Simulation summary

At the QSGW with the vertex level, monoclinic HgCd₂Se₃ (No. 9) shows a band gap by QSGW with the vertex of 1.27 eV and a least direct gap by QSGW with the vertex of 1.27 eV.
At the QSGW with the vertex level, tetragonal ZnBeO₂ (No. 122) shows a band gap by QSGW with the vertex of 6.20 eV and a least direct gap by QSGW with the vertex of 6.20 eV.
At the QSGW with the vertex level, triclinic K₂(NO₂)(NO₃) (No. 1) shows a band gap by QSGW with the vertex of 7.85 eV and a least direct gap by QSGW with the vertex of 7.89 eV.
According to QSGW with the vertex, FeSi-type ruthenium monosilicide has a band gap by QSGW with the vertex of 0.36 eV and a least direct gap by QSGW with the vertex of 0.47 eV. In experiments on it, the band gap is 0.31 eV (activated resistivity).
At the QSGW with the vertex level, tetragonal BeCdGe₂As₄ (No. 82) shows a band gap by QSGW with the vertex of 1.21 eV and a least direct gap by QSGW with the vertex of 1.28 eV.
At the QSGW with the vertex level, rhombohedral B₆As (boron subarsenide) (No. 166) shows a band gap by QSGW with the vertex of 3.61 eV and a least direct gap by QSGW with the vertex of 3.80 eV. Experiment gives it a band gap of 3.47 eV. Experiment gives B6As (R-3m) a smallest direct gap of 3.46 eV (film, room-temperature spectroscopic ellipsometry).
At the QSGW with the vertex level, orthorhombic HgZn₃Te₄ (No. 31) shows a band gap by QSGW with the vertex of 2.01 eV and a least direct gap by QSGW with the vertex of 2.01 eV.
According to QSGW with the vertex, monoclinic HgCd₅O₆ (No. 12) has a band gap by QSGW with the vertex of 0.99 eV and a least direct gap by QSGW with the vertex of 1.00 eV.